Calculated properties

| Formula | Space group | Method | High-frequency dielectric constant ε$_{∞}$ (r2SCAN) | experimental value |
|---|---|---|---|---|
| 1T-zirconium(IV) selenide | - | r2SCAN meta-GGA | 11.29 | - |
| In3PO4 | P63 | r2SCAN meta-GGA | 7.82 | - |
| CaCo$_{2}$GeO$_{6}$ | R$\bar{3}$, No. 148 | r2SCAN meta-GGA | 4.51 | - |
| GaIrSe$_{3}$ | R3m, No. 160 | r2SCAN meta-GGA | 11.18 | - |
| cubic gallium mononitride | - | r2SCAN meta-GGA | 5.50 | electronic permittivity = 5.35 (zinc blende, single crystal, 300 K) |
| RbSnBi | P6$_{3}$mc, No. 186 | r2SCAN meta-GGA | 14.38 | - |
| Rb$_{2}$TaSbO$_{6}$ | Fm$\bar{3}$m, No. 225 | r2SCAN meta-GGA | 4.46 | - |
| SrAgP | P6$_{3}$/mmc, No. 194 | r2SCAN meta-GGA | 10.90 | - |
| CsRbMgGeTe4 | C2 | r2SCAN meta-GGA | 5.13 | - |
| Ga3AlAs4 | I-42m | r2SCAN meta-GGA | 10.43 | - |
| Cd2PI | I-42d | r2SCAN meta-GGA | 6.27 | - |
| Al$_{2}$Ti$_{2}$SiO$_{9}$ | C2/c, No. 15 | r2SCAN meta-GGA | 4.57 | - |
| AlAs (aluminium arsenide) | Pbam, No. 55 | r2SCAN meta-GGA | 8.08 | AlAs (F-43m): electronic permittivity = 8.16 |
| CdIn4P4S | R3m | r2SCAN meta-GGA | 8.84 | - |
| SbSiTe3 | R-3, No. 148 | r2SCAN meta-GGA | 15.13 | - |
| Mg$_{4}$BeSi$_{10}$O$_{25}$ | Ccc2, No. 37 | r2SCAN meta-GGA | 2.26 | - |
| w-boron nitride | P6$_{3}$mc, No. 186 | r2SCAN meta-GGA | 4.46 | BN (F-43m): electronic permittivity = 4.46 |
| AlSiP | P3m1, No. 156 | r2SCAN meta-GGA | 8.93 | - |
| Be4B6O12S | P63mc | r2SCAN meta-GGA | 2.80 | - |
| Rb$_{2}$SnCl$_{2}$F$_{2}$ | Pnma, No. 62 | r2SCAN meta-GGA | 2.67 | - |
| Be$_{2}$InGa$_{3}$Sn$_{2}$As$_{8}$ | P$\bar{4}$, No. 81 | r2SCAN meta-GGA | 11.65 | - |
| Al2Ge2O7 | P-1 | r2SCAN meta-GGA | 3.53 | - |
| Mg$_{2}$ZnF$_{6}$ | Pnnm, No. 58 | r2SCAN meta-GGA | 2.09 | - |
| Ag$_{3}$SbS$_{3}$ (silver orthothioantimonite) | P2$_{1}$/c, No. 14 | r2SCAN meta-GGA | 8.99 | - |